First-principles data

DFT-r2SCAN predicts that MgGa in C2/m (uniaxially strained by +1.6% along [001]) (remark: doubtful: the cells may differ in a second way, such as a distortion that only some of them made, so their differences needn't come from the stated change) has a cell volume per atom of 19 Å^3/atom. Experimentally, unstrained MgGa (I41/a) has a volume of 19.16 Å³/atom (diffraction).
r²SCAN+D3(BJ) gives O in P4_2/mnm (remark: doubtful: two programs disagree under rVV10) a cell volume per atom of 18 Å^3/atom.
DFT-r2SCAN gives EuCo4P3 in P4/mmm a cell volume per atom of 14 Å^3/atom.
SevenNet-l3i5 (machine-learned potential) predicts that Co7PdNi2 in P3m1 has a cell volume per atom of 11 Å^3/atom.
DFT (LDA) predicts that Li3Hg2In3Se8 in P-4 has a cell volume per atom of 26 Å^3/atom.
DFT-PBEsol gives LaCu2BiO2Se2 in Cmm2 a cell volume per atom of 17 Å^3/atom.
DFT-r2SCAN gives Pb2SnS3 in Pmmn ((001) in-plane biaxial strain of -1%) a cell volume per atom of 26 Å^3/atom.
DFT-HSE06 gives La2Y3LuO9 in P3m1 a cell volume per atom of 14 Å^3/atom.